Calculated properties

orthorhombic Nb3Mo3PtAl (space group Pmm2) by r2SCAN+rVV10 => average volume per atom 16.3 Å3/atom
monoclinic TaNSe (space group P21/c), under uniaxial strain of -0.8% in the [010] direction by r2SCAN => average volume per atom 14.6 Å3/atom
tetragonal HfCoNiSi2 (space group I-4m2), -2.4% (001) biaxial strain by PBEsol => average volume per atom 12.9 Å3/atom
trigonal CdZnO2 (space group P3m1), under uniaxial strain of -1% in the [0001] direction by SevenNet-l3i5 (machine-learned potential) => average volume per atom 14.6 Å3/atom
trigonal TiZrSe4 (space group P-3m1) by LDA => average volume per atom 21.4 Å3/atom; vs experiment: TiZrSe4 (P2/m): volume = 23.13 Å³/atom (diffraction)
trigonal TiPbCSn (space group P3m1), under 2 GPa by LDA => average volume per atom 19.1 Å3/atom
monoclinic In2AlBAs4 (space group Cm) by r2SCAN => average volume per atom 23.0 Å3/atom
GePb3 (space group P-4m2) by PET-MAD-S 1.6 (machine-learned potential) => average volume per atom 36.6 Å3/atom
tetragonal PtGe3Se3Te (space group P4/mmm) by r2SCAN => average volume per atom 21.5 Å3/atom
rhombohedral ZnHgTe2 (space group R3m) by PET-OMAD-S (machine-learned potential) => average volume per atom 31.2 Å3/atom
HfTiW2Mo2 (space group Imm2) by LDA => average volume per atom 16.9 Å3/atom
trigonal Bi6Te5Se (space group P3m1), under uniaxial strain of -1% in the [1-100] direction by LDA => average volume per atom 32.2 Å3/atom